| crystal | space group | functional | remark | formation energy [eV per atom] | experiment |
|---|---|---|---|---|---|
| AlScFe2O6 | R3, #146 | PBE | doubtful: it includes the strain energy of another functional's geometry | -2.23 | - |
| Nb3WO8 | Cmmm, #65 | LDA | doubtful: it includes the strain energy of another functional's geometry | -2.78 | - |
| ordered MgSn0.5Ge0.5O3 | R3, #146 | r2SCAN | doubtful: it includes the strain energy of another functional's geometry | -2.35 | - |
| CsCl-type LiAg | - | SevenNet-0 (machine-learned potential) | - | -0.22 | - |
| SbB3N4 | P-6m2 | rev-vdW-DF2 | - | 1.07 | - |
| GeBiSbSe4 | I-4m2 | PBEsol | - | -0.19 | - |
| GeZnO2 | P3m1, #156 | r2SCAN | doubtful: it includes the strain energy of another functional's geometry | -1.10 | - |
| YSn2 | Fd-3m | r2SCAN | - | -0.22 | YSn2 (Cmcm): formation enthalpy -195 kJ/mol (give or take 0.043, at room temperature, by calorimetry) |
| scheelite-type lutetium orthovanadate | - | MS2 | doubtful: it includes the strain energy of another functional's geometry | -3.08 | - |
| Pd3Cu3Sn2 | R-3m | LDA | doubtful: it includes the strain energy of another functional's geometry | -0.25 | - |
| Ca2CoReO6 | I4/m | PBE | - | -2.04 | - |
| magnesium orthosilicate (Mg2SiO4) | Fd-3m, #227 | SevenNet-0+D3(BJ) (machine-learned potential) | - | -2.90 | formation enthalpy -2130 kJ/mol, or -3.15 eV/atom (298.15 K) |
| Ge2OF2 | C2/m, #12 | LDA | doubtful: it includes the strain energy of another functional's geometry | -1.91 | - |
| RuIr2VO8 | Cmm2 | revPBE | doubtful: it includes the strain energy of another functional's geometry | -1.16 | - |
| Co4NiSi10 | I4/m, #87 | PBE | - | -0.47 | - |
| GeYInSe4 | I-4m2, #119 | MACE-MPA-0 (machine-learned potential) | - | -0.81 | - |
| PdNiAu2Sn4 | P-3m1, #164 | r2SCAN | doubtful: it includes the strain energy of another functional's geometry | -0.28 | - |
| ordered Zr0.5Ti0.5SnTe4 | P2/m, #10 | PBEsol | doubtful: it includes the strain energy of another functional's geometry | -0.41 | - |
| HfZrTi2O8 | I-4 | LDA | doubtful: it includes the strain energy of another functional's geometry | -3.63 | - |
| Cr2OTeI2 | Pmm2, #25 | rev-vdW-DF2 | - | -0.53 | - |
| PtZnSi2 | P-3m1 | LDA | - | -0.24 | - |
| NaNdZr2O6 | Fm-3m, #225 | MACE-MPA-0 (machine-learned potential) | - | -3.08 | - |
| CdCu3O4 | P3m1, #156 | MACE-MPA-0 (machine-learned potential) | - | -0.66 | - |
| TiTa2C3 | P-3m1, #164 | MACE-MPA-0 (machine-learned potential) | - | -0.77 | - |